DFT results

PBE0 predicts that Li₄Sr₃Si₂N₆ [C2/m] has a computed bandgap energy of 3.93 eV. r2SCAN+rVV10 gives Th₂TeSe₃ [Pmn2₁] a mass density of 8.58 g/cc, an energy relative to the most stable decomposition products of 18 meV atom⁻¹ and a cohesion energy of 5.79 eV/atom. r²SCAN predicts that the (101̄1) surface plane of Pd₃Te₂ (palladium telluride) [R32] (slab: large) has a *OH adsorption energy ΔE from r2SCAN of 0.94 eV, a *COOH adsorption energy ΔE from r2SCAN of -0.45 eV and a r²SCAN relative adsorption energy ΔΔE_ads(OH − COOH) of 1.39 eV. r²SCAN gives the Cs-K compound CsK₂ [Fd3̄m] a mass density of 1.26 g/cc and a cohesion energy of 0.80 eV/atom. r²SCAN gives CaRh₂P (calcium rhodium phosphide) [Cmcm] a G-modulus of 61 GPa and an elastic modulus of 159 GPa. r²SCAN predicts that Mg₉In₂O₁₂ (magnesium indium oxide) [C2/m] has an average volume per atom of 10.3 Å³/atom. r2SCANh predicts that CaLa7Ta7SeO32 [P1] has an enthalpy of formation of -3.29 eV/atom. r²SCAN gives delafossite CuCoO2 [R-3m] an average volume per atom of 9.8 Å³/atom. Experiment gives it a volume of 10.05 Å³/atom (diffraction). r²SCAN gives the Er-Pd-Cu compound ErPdCu₄ [F4̄3m] an average volume per atom of 14.1 Å³/atom. r2SCAN+rVV10 predicts that the (202̄1) surface plane of CsBiTe₂ (cesium bismuth telluride) [P3̄m1] has a surface energy γ of 0.33 J m⁻². r²SCAN gives the (100) surface plane of Re-Co compound ReCo₈ [I4/mmm] a surface energy γ of 2.63 J m⁻². r2SCAN+rVV10 predicts that BaSnO (barium tin oxide) [P4/nmm] has a mass density of 6.31 g/cc, an energy relative to the most stable decomposition products of 221 meV atom⁻¹, a cohesion energy of 4.55 eV/atom and a Fermi-level density of states of 0.29 per eV per atom. r2SCAN+U predicts that ZnV₂TeO₈ [P2₁/c] has an average volume per atom of 14.4 Å³/atom. HSE predicts that In₂GeI₈ [C2/m] has a computed min. direct gap of 2.52 eV. r²SCAN predicts that Sr5LaAlHf3Ge2O18 [C2] has an ε∞ of 4.07, a minimum optical phonon frequency at q = 0 of -46 1/cm and a max. Gamma-point phonon frequency (incl. LO/TO splitting) of 827 1/cm. r²SCAN gives Mg2SnO4 [P4122] an enthalpy of formation of -2.51 eV/atom. r²SCAN gives the Na-Pd-Hg compound Na₂Pd₉Hg [P4/mmm] a mass density of 10.53 g/cc, an energy relative to the most stable decomposition products of 94 meV atom⁻¹, a cohesion energy of 3.34 eV/atom and a Fermi-level density of states of 1.03 per eV per atom. r2SCAN+rVV10 gives the (211) surface of Sr2In2S3 [I213] a surface energy γ of 0.58 J m⁻². r2SCAN+rVV10 gives the (112) surface of HgSn15S16 [Cmc21] (remark: perhaps lowered by a distortion) a surface energy γ of 0.44 J m⁻². r²SCAN gives Ru₉Zn₇Sb₈ (ruthenium zinc antimonide) [Fm3̄m] a G-modulus of 77 GPa and an elastic modulus of 197 GPa. r²SCAN predicts that Na₂ThOs₄Si₂P₂ [P4/nmm] has a relative area of the {001} form in the equilibrium morphology of 71 %. r²SCAN gives Zr10C5As6 [R-3m] a mass density of 6.69 g/cc, an energy relative to the most stable decomposition products of 106 meV atom⁻¹, a cohesion energy of 6.38 eV/atom and a Fermi-level density of states of 0.48 per eV per atom. r2SCAN, against HSE06's band edges predicts that a substitutional P impurity at the S site in CuGaSnSeS₃ [C2/m] has an EC − ED of 0.47 eV, a distance of the deepest charge transition level from the closer band edge of 0.47 eV and an acceptor transition level relative to the valence band maximum of 0.78 eV. r²SCAN predicts that SnGe₆As [P3̄m1] has a G-modulus of 40 GPa and an elastic modulus of 97 GPa. r²SCAN gives the Sr-Ga compound Sr₂Ga [Pnma] an average volume per atom of 35.9 Å³/atom. r2SCAN+D4 predicts that SiSe₂ [P2₁/c] has a G-modulus of 9 GPa and an elastic modulus of 22 GPa. HSE gives Cu₂TiO₃ (copper titanium oxide) [P6₃/mmc] a computed bandgap energy of 3.75 eV. r2SCAN+rVV10 predicts that BaLu₂Hf₄S₁₂ (barium lutetium hafnium sulfide) [C2/m] (element: S) has a surface sulfur vacancy formation energy of 4.54 eV. r²SCAN gives the (0001) surface plane of Ti₁₃Ir₈Sn₃O₄ (titanium iridium tin oxide) [R3̄m] a surface energy γ of 1.64 J m⁻². r2SCAN+D4 predicts that diaspore (AlO(OH)) [Pnma] has a mass density of 3.42 g/cc. When it is measured, the density is 3.44 g/cm³ (diaspore, 298 K). r²SCAN predicts that LiAlGeSiN₄ [Pc] has a computed bandgap energy of 4.16 eV. HSE predicts that VO₂ (vanadium oxide) [P2₁/c] has an enthalpy of formation of -2.59 eV/atom. Experimentally, VO2 (P21/c) has a formation enthalpy of -172 kcal/mol (298 K).